According to r2SCAN+rVV10, Ti5Ta (space group P-62m) has a density of electronic states g(E) within roughly 0.2 eV on either side of the Fermi level of 1.341 states/eV per atom.
At the DFT (PBEsol) level, PtAu2 (space group I4/mmm) shows a phonon-limited basal-plane resistivity at 300 K of 3.191 μΩ·cm, a c-axis resistivity due to electron-phonon scattering at 300 K of 3.364 μΩ·cm, an electron-phonon coupling strength λ of 0.163 and an average distance an electron travels between collisions at 300 K of 29.73 nm.
At the SCAN0 level, Sc2InN3 (space group Pmmm) shows a calculated smallest direct gap of 2.851 eV.
According to HSE06 hybrid DFT, Ga2AlN2As (space group P3m1) (on the lattice of Ga2AlN2P) has a calculated energy gap of 0.00 eV.
At the BLYP level, VRuPt2 (space group P4/mmm) shows a density of electronic states g(E) within roughly 0.4 eV on either side of the Fermi level of 0.961 states/eV per atom, a spin polarization ratio near the Fermi energy of 27.74 % and a maximum local spin moment of 0.557 Bohr magnetons.
At the r2SCAN meta-GGA level, Ga6P2AsSb3 (space group P3m1) (+2.4% uniaxial strain along [0001]) shows a lattice parameter a of 4.112 angstrom, a lattice constant c of 20.70 angstrom, a crystallographic density D_x of 5.044 g/cm3, a ⟨d_NN⟩ of 2.497 angstrom, a shortest Ga–X distance (X in the first shell) of 2.394 angstrom and a longest Ga–neighbour distance in the first coordination sphere of 2.704 angstrom.
At the HSE06 hybrid DFT level, ZrGe2 (space group Fddd) (remark: without LO-TO splitting) shows an ω_max(Γ) of 264 cm^-1.
At the HSE06 hybrid DFT level, Ga2AlSb3 (space group Pmm2) shows a calculated smallest direct gap of 1.102 eV.
According to N12, NbAs2 (space group C2/m) (-1.5% biaxial strain in the (100) plane) has a cell volume per atom of 16.8 Å³/atom. Measurements on unstrained NbAs2 (C2/m) find a volume of 18.01 Å³/atom (295 K, diffraction).
At the r2SCAN meta-GGA level, TaNi2 (space group Fd-3m) shows a density of electronic states g(E) within roughly 0.4 eV on either side of the Fermi level of 1.202 states/eV per atom and an ω_max(Γ) of the simulation cell of 401.8 cm^-1.
According to PET-OMAD-S+D3(BJ) (machine-learned potential), BF2 (space group P21/c) (at 2 GPa) (remark: doubtful: it relaxed to a cell whose proportions differ from the given one's by over 8%; without LO-TO splitting) has an ω_max(Γ) of 1402 cm^-1.
According to HSE06 hybrid DFT, LaTiBiO6 (space group P312) has a calculated smallest direct gap of 3.541 eV.
According to PET-OMat-S (machine-learned potential), Zr6NiGa2 (space group P-62m) has a heat of formation of -0.42 eV atom⁻¹.
At the r2SCAN+D3(BJ) level, HgPbCl6 (space group R-3) shows a heat of formation of -0.80 eV atom⁻¹.
At the HSE06 hybrid DFT level, LaYAgAl (space group P4mm) shows a density of electronic states g(E) within roughly 0.2 eV on either side of the Fermi level of 0.557 states/eV per atom and an average v_F of 3.937 10⁵ m/s.
According to DFT (PBEsol), CsKH2I4 (space group I422) (remark: doubtful) has an electron band mass of 0.31 m0.